Calculated properties

HSE06 hybrid DFT predicts that Zn2CaBaSi2 [P-3m1] (remark: without LO-TO splitting) has a top optical phonon of 294 cm-1.

r2SCAN meta-GGA gives MoTa2AsP2 [Amm2] an energy of formation of -0.76 eV/atom.

DFT-LDA gives V4InAlC2 [P-6m2] a density of states within about 0.2 eV of the Fermi level of 0.610 states/eV per atom.

MACE-MPA-0 (machine-learned potential) predicts that cadmium thiogallate (Ga2CdS4) has a lowest optical phonon at the zone centre (negative if imaginary) of 76.94 cm⁻¹.

DFT (PBEsol) predicts that V2Ti2CN3 [Pm] has a density of states within about 0.2 eV of the Fermi level of 0.380 states/eV per atom, a shear modulus (Hill average) of 206.6 GPa, a Young's modulus (Hill average) of 506.7 GPa, a Poisson's ratio (Hill average) of 0.226, a longitudinal speed of sound in a polycrystal of 10.02 km/s and a transverse speed of sound in a polycrystal of 5.958 km/s.

DFT (PBEsol) gives B1 GeC a density of states within about 0.2 eV of the Fermi level of 0.423 states/eV per atom, a mean Fermi velocity of 6.991 10⁵ m/s and an energy relative to the R3m structure of 786.9 meV/atom.

r2SCAN meta-GGA predicts that B-type Sc2O3 [C2/m] (uniaxial strain ∥ [001]: +1.5%) has a longest distance from O to its first shell of neighbours of 2.547 Å and a mean transverse strain of -0.380 %.

DFT (PBEsol) gives HgCdTe2 [I-42d] a volume of 34.4 Å³/atom.

DFT (PBEsol) predicts that AlCu2Ru [F-43m] has a bulk modulus of 188 GPa.

HSE06 hybrid DFT predicts that Ga6AlAsSb6 [Imm2] has an energy of formation of -0.28 eV/atom.

DFT (PBEsol) gives SnGaSr2 [Amm2] (remark: without LO-TO splitting) a top optical phonon of 163 cm-1.

DFT (PBEsol) gives AuAgY2Sr2Se6 [Amm2] a lowest optical phonon at the zone centre (negative if imaginary) of 23.50 cm⁻¹.

PET-OMat-S (machine-learned potential) predicts that CuIrHf [Cmcm] (under biaxial strain of +1.6% in the (010) plane, other dimensions fixed) (remark: without LO-TO splitting) has a top optical phonon of 218 cm-1.

r2SCAN meta-GGA predicts that Nb2NaKO6 [Pm] (remark: doubtful: two programs disagree under PBEsol) has a lowest optical phonon at the zone centre (negative if imaginary) of 43.43 cm⁻¹.

LDA (VWN) predicts that ZrTe2S6 [C2/m] has a calculated smallest direct gap of 0.976 eV.

r²SCAN+rVV10 gives MgC2 [P4_2/mnm] a lattice constant a of 3.926 Å, a lattice constant c of 4.899 Å, a density of 2.126 g/cm³ and a mean distance to the nearest neighbour of 1.549 Å. When MgC2 (P42/mnm) is measured, a = 3.934, c = 5.021 Å (powder, diffraction) and the density is 2.07 g/cm³ (tetragonal).